First-principles data

HSE06 hybrid DFT predicts that the (100) monoclinic Zn9Sc2Ca surface [C2/m] (8.5 Å slab) has a theoretical band gap of 0.0 eV. DFT-LDA predicts that the (010) orthorhombic SnGaZnSb3 surface [Imm2] (8.9 Å slab) (remark: doubtful: it includes the strain energy of another functional's geometry) has a surface energy of 0.6 J/m². r2SCAN meta-GGA gives the (010) monoclinic ordered GeSe0.5Te0.5 surface [Cm] (6.1 Å slab) an ionization potential of 5.2 eV. GGA-PBEsol gives V(Sc)[0] (site 2 of 3) in monoclinic ordered Sc0.5Al0.5N [P2/m] (32-atom supercell) (remark: doubtful: the moment doesn't fit the electron count, so bands are partly filled on this k-mesh) a theoretical widest gap near the Fermi level of 1.134 eV and a theoretical gap between filled and empty levels of 0.000 eV. r2SCAN+rVV10 gives the (100) tetragonal Sn6Fe4Mg surface [I-42m] (9.8 Å slab) a net moment of 0.9 μB per atom. DFT-LDA predicts that tetragonal InFeZr2 [P4/mmm] has a net moment of 0.1 μB per atom. GGA-PBEsol gives orthorhombic Mg3Ca5C16 [Fmmm] (remark: doubtful: the cell and its end members may not have kept one structure) an energy of mixing from MgC2 and CaC2 in the P42/mnm structure of 13.34 meV/atom. optPBE-vdW gives orthorhombic PdNiCo6 [Pmm2] a net moment of 1.3 μB per atom. HSE06 hybrid DFT gives Ni(Ru) in tetragonal Al2RuSc3 [P4/mmm] (1 out of 4) a density of states within about 0.4 eV of the Fermi level of 0.319 states/eV per atom. r2SCAN meta-GGA gives P(C) in trigonal HfSrB2C2 [P-3m1] (1 out of 8) a lattice constant a of 3.019 Å, a lattice constant c of 8.295 Å, a mean distance from the doped site to its 3 nearest neighbours of 1.911 Å and a change in volume per atom of 4.867 %. HSE06 hybrid DFT predicts that the (110) surface of Ti2WRh [P4/mmm] (4.4 Å film) has a work function of 4.2 eV. r2SCAN meta-GGA predicts that the (110) cubic BiNiIn surface [F-43m] (9.0 Å slab) has a mean distance to the nearest neighbour of 2.670 Å, a distance between the film's outermost nuclei of 6.963 Å and a shortest distance between two atoms of 2.564 Å. r2SCAN meta-GGA gives monoclinic Ge2Sb4STe7 [Pm] (remark: doubtful: it includes the strain energy of another functional's geometry) an energy of formation of -0.1 eV per atom. WC predicts that the (001) monoclinic Rh4Cr3 surface [C2/m] (11.6 Å slab) has a density of states within about 0.2 eV of the Fermi level of 1.300 states/eV per atom. r2SCAN meta-GGA predicts that Te(Ge) in cubic antiperovskite Ca3GeO (1 out of 8) has a lattice constant a of 4.713 Å, a mean distance from the doped site to its 12 nearest neighbours of 3.445 Å and a change in volume per atom of 0.509 %. GGA-PBEsol predicts that orthorhombic aluminium tetraoxycarbide (Al4CO4) [Cmc2_1] has a volume of 12 Å³ per atom. As measured, it has a volume of 12.46 Å³/atom (diffraction). r2SCAN meta-GGA gives N(i)[0] in tetragonal VNbB [I4/mmm] (30 atoms per supercell, pure elements as reference) a defect formation energy of 0.7 eV. r2SCAN meta-GGA predicts that the (100) monoclinic Al6CuRu2 surface [C2/m] (16.7 Å slab) has a theoretical band gap of 0.0 eV. MS-PBEl predicts that Ta(Hf) (site 3 of 3) in triclinic Ti2Hf5C7 [P-1] (1 out of 10) has a density of states within about 0.4 eV of the Fermi level of 0.151 states/eV per atom. r2SCAN+rVV10 predicts that Pb(Ge) in tetragonal TaHfGe [I4/mmm] (1 out of 10) has a density of states within about 0.4 eV of the Fermi level of 0.420 states/eV per atom. MS-B86bl predicts that monoclinic Al2InNAs2 [Cm] has a density of states within about 0.4 eV of the Fermi level of 0.068 states/eV per atom. PET-MAD-S 1.6 (machine-learned potential) predicts that rhombohedral ordered Sr0.5Ca0.5Sn3 [R-3m] has a volume of 29 Å³ per atom. r2SCAN meta-GGA predicts that As(Te) (next to 4 Hg) in monoclinic Zn2Hg4Se3Te3 [Pm] (1 out of 6) (remark: doubtful: the moment doesn't fit the electron count, so bands are partly filled on this k-mesh) has a net spin moment of the cell of 0.629 μB and a largest spin moment on one atom of 0.130 μB. HSE06 hybrid DFT gives La4AgZn2Al [C2/m] a density of states within about 0.4 eV of the Fermi level of 0.763 states/eV per atom. MACE-MPA-0 (machine-learned potential) gives hexagonal SrKSb [P6_3/mmc] a volume of 35 Å³ per atom. r2SCAN meta-GGA gives the (11-20) rhombohedral In4Ag2RhBa surface [R-3m] (6.9 Å slab) a density of states within about 0.2 eV of the Fermi level of 0.507 states/eV per atom. BEEF-vdW predicts that Ga(Sn) (site 4 of 4) in trigonal Sn8AgAu4Pd3 [P-3m1] (1 out of 24) has a density of states within about 0.4 eV of the Fermi level of 0.380 states/eV per atom. r2SCAN meta-GGA gives As(Se) in orthorhombic Hg4SSe2Te [Pmm2] (1 out of 8) a substitution energy of 1.1 eV. GGA-PBEsol gives monoclinic Sn4Ni2Co [C2/m] a density of states within about 0.2 eV of the Fermi level of 0.549 states/eV per atom, a shear modulus (Hill average) of 55.47 GPa, a Young's modulus (Hill average) of 144.0 GPa, a Poisson's ratio (Hill average) of 0.298, a longitudinal speed of sound in a polycrystal of 4.657 km/s and a transverse speed of sound in a polycrystal of 2.497 km/s. GGA-PBEsol predicts that orthorhombic UZrS2Se2 [Pmn2_1] has an energy of formation of -1.3 eV per atom. r2SCAN meta-GGA gives Zr2Ni2Au [P4/mbm] a volume of 16 Å³ per atom. PBE0 gives Ir(Ti) in cubic perovskite strontium titanium trioxide (1 out of 8) a theoretical gap between filled and empty levels of 1.630 eV, a net spin moment of the cell of 1 μB and a largest spin moment on one atom of 0.673 μB.